Calculated properties

crystal; space group; case; expt.; theory; computed VBM–CBM gap [eV]
HfSeTe; P3m1; -; -; vdW-DF-cx; 0.00
MgY3N; Pmmm, orthorhombic; -; -; GGA-PBEsol; 0.00
NbPtTl; F-43m; -; -; GW (G₀W₀@r2SCAN); 1.16
Ti3Mo3Si4; Amm2, orthorhombic; -; -; HSE06 hybrid DFT; 0.00
BeMg3SeTe3; Cm; -; -; PBEsol0; 3.46
MgY2Te4; R-3m; -; -; rVV10; 1.18
SrPbSn2O6; R3, rhombohedral; ε_[0001] = +1.6%, uniaxial; -; r2SCAN meta-GGA; 3.03
Mg4ZnO5; I4/mmm; at 9 GPa; -; r2SCAN+rVV10; 3.72
BaMg5P4; P-3m1; +2.25% uniaxial strain along [1-100], other dimensions held; -; vdW-DF2; 1.13
Fe8Co2InSn; I4/mmm, tetragonal; -; -; TM; 0.00
Al4PBiSb2; P-4m2, tetragonal; -; -; DFT-LDA; 0.45
Heusler MnCo2Ge; -; at 7.5 GPa; MnCo2Ge (L21 Heusler, Fm-3m) at ambient pressure: band gap = 0 eV (metallic, no gap); HISS; 0.00
ordered AlP0.5Sb0.5; P3m1, trigonal; +2% equibiaxial strain in (0001); -; SCAN0; 1.70
InGa4P5; R3m; -1% uniaxial strain along [0001]; -; HISS; 2.29
BaSr2NiO4; C2/c; -; -; HSE06 hybrid DFT; 3.27
Li3TaSe2Te2; Cmm2, orthorhombic; ε_[010] = +1.5%, uniaxial; -; HSE06 hybrid DFT; 2.79